Calculated properties

Formula  Symmetry  Case  Method  Remark  Result  experimental value
PdCu₃  P6₃/mmc, No. 194  -  MEAM (force field)  -  average volume per atom 12.0 Å³/atom  PdCu3 (P4/mmm): volume 12.50 Å³/atom (diffraction)
NbMnFeSn  F4̄3m, No. 216  -  optPBE-vdW  without LO-TO splitting  maximum zone-center phonon frequency (no LO-TO splitting) 259 cm-1  -
Ta₃Sb  Pm3̄n, No. 223  -  OFR2  -  calculated energy gap 0.00 eV  band gap 0 eV (A15, a metal, no gap)
Cd5ZnS3Se3  R3  -  MACE-MPA-0 (machine-learned potential)  -  elastic stiffness c44 13.30 GPa; Poisson's ratio (Voigt–Reuss–Hill average) 0.347; polycrystalline P-wave velocity 3.670 km/s; polycrystalline transverse sound velocity 1.778 km/s; Debye temperature from elastic wave velocities 198.2 K  -
Ti₄Bi₂Sb₅As  Amm2, No. 38  -  r²SCAN  -  electronic DOS in a window of about ±0.4 eV centered on the Fermi energy 0.392 states/eV per atom  -
Ti5Pd  Cmmm  -  BEEF-vdW  -  average volume per atom 16.6 Å³/atom  -
Rb₂HgSe  Fm3̄m, No. 225  -  WC  -  formation energy per atom -0.73 eV/atom  -
TlHfS₂Cl  P2₁/m, No. 11  uniaxial [010] strain of +3%, laterally clamped  HSE06  -  calculated energy gap 2.27 eV  -
PbTa₂O₆  P4/mmm, No. 123  -  HLE16  -  calculated direct gap Eg,dir 2.566 eV  -
C  R3̄m, No. 166  uniaxial strain ∥ [0001]: +3.6%  r²SCAN+rVV10  -  cell parameter a 2.456 angstrom; lattice parameter c 21.24 angstrom; theoretical density 2.158 g/cc; mean NN distance 1.418 angstrom; smallest first-neighbour distance of carbon 1.418 angstrom; maximum first-shell bond length around carbon 1.418 angstrom  unstrained C (phase not stated): density 2.3 g/cm³ (293 K, lower of two allotrope values)
LiAgAl₂Te₂Se₂  C2, No. 5  -  r²SCAN+rVV10  -  average electron effective mass 0.21 m_e  -
MoP  P-6m2  +2% biaxial strain in the (11-20) plane, other dimensions held  r²SCAN  -  calculated energy gap 0.00 eV  unstrained MoP (P-6m2): band gap 0 eV (a metal, no gap)
SrCaPt₂Ga  Imm2, No. 44  (010) plane strained biaxially by -1.5%, remaining dimensions unchanged  optB88-vdW  -  electronic DOS in a window of about ±0.2 eV centered on the Fermi energy 0.392 states/eV per atom  -
ordered Mg₀.₅Zn₀.₅Te  P4̄m2, No. 115  -  PBEsol  without LO-TO splitting  maximum zone-center phonon frequency (no LO-TO splitting) 274 cm-1  -
InGaS₃  Cmc2₁, No. 36  (010) biaxial strain, ε = +0.75%  r²SCAN+D3(BJ)  -  average volume per atom 22.5 Å³/atom  -
ZrAg₅Ga  P4/mmm, No. 123  -  PBEsol  -  resistivity ρ at 300 K 55.2 μΩ·cm  -
wurtzite MgTe  -  [112̄0]–[0001] shear strain: +4.5%  r²SCAN  -  mean NN distance 2.791 angstrom; smallest first-neighbour distance of tellurium 2.791 angstrom; maximum first-shell bond length around tellurium 2.806 angstrom  -
CdHgSeTe  R3m, No. 160  -  PBEsol  -  theoretical density 6.863 g/cc; mean NN distance 2.697 angstrom; cell parameter a 4.467 angstrom; lattice parameter c 21.83 angstrom; average distance from the Hg site to its 4 nearest neighbors 2.750 angstrom  -
BaAu₂Ga₂  I4/mmm, No. 139  -  PET-OMat-S (machine-learned potential)  -  average volume per atom 24.0 Å³/atom  -
BaZnO₂  Cmcm, No. 63  (001) biaxial strain, ε = -0.5%  WC  -  strain-induced change in total energy 0.589 meV atom⁻¹; half-trace of the in-plane stress tensor (compression negative) -1.249 GPa  -
Ti₂NiSi₂  P4/mbm, No. 127  -  PBEsol  -  lowest optical phonon frequency at Γ (imaginary shown as negative) 138.3 cm-1; ab-plane electron-phonon resistivity at 300 K 53.91 μΩ·cm; phonon-limited resistivity along the c axis at 300 K 50.06 μΩ·cm; λe-ph 0.248; electronic mean free path at T = 300 K 4.624 nm  -
Al₂GaB₆  R3̄m, No. 166  -  r²SCAN+D4  -  formation energy per atom 0.10 eV/atom  -
Ba₂Ga₄SeS₃Te₄  Pm, No. 6  -  r²SCAN  -  formation energy per atom -1.14 eV/atom  -
Rb₆Au₂IBr₃  C2, No. 5  -  r²SCAN  -  average volume per atom 43.3 Å³/atom  -
LiMgCuSn  F-43m  -  HSE06  -  electronic DOS in a window of about ±0.2 eV centered on the Fermi energy 0.146 states/eV per atom; Voigt–Reuss–Hill shear modulus 32.22 GPa; VRH Young's modulus 81.88 GPa; elastic stiffness c11 77.30 GPa; elastic stiffness c12 50.60 GPa; elastic stiffness c44 57.28 GPa  -
ZnSiO₃  R3̄c, No. 167  -  PBEsol  -  elastic stiffness c13 71.76 GPa; elastic stiffness c33 146.6 GPa; elastic stiffness c44 28.20 GPa; Poisson's ratio (Voigt–Reuss–Hill average) 0.351; polycrystalline P-wave velocity 6.393 km/s; polycrystalline transverse sound velocity 3.061 km/s  -
GaTaO₄  C2/m, No. 12  -  r²SCAN+rVV10  -  average volume per atom 12.3 Å³/atom  -
Li₅HF₄  R3̄m, No. 166  (0001) biaxial strain, ε = +3%  PET-MAD-S 1.6 (machine-learned potential)  -  average volume per atom 8.4 Å³/atom  -
KIO₃  Pmn2₁, No. 31  -  LDA  doubtful: it includes the strain energy of another functional's geometry  formation energy per atom -1.13 eV/atom  KIO3 (monoclinic): formation enthalpy -121.5 kcal/mol, or -1.054 eV/atom (298 K)
KLiBeTe₂  P3m1, No. 156  -  vdW-DF3-opt2  -  lowest optical phonon frequency at Γ (imaginary shown as negative) 57.57 cm-1  -
CsH₂N  P2₁/m, No. 11  -  r²SCAN+D4  without LO-TO splitting  maximum zone-center phonon frequency (no LO-TO splitting) 3425 cm-1  -
ordered InP₀.₈Sb₀.₂  Imm2, No. 44  -  r²SCANh  -  calculated direct gap Eg,dir 0.748 eV  -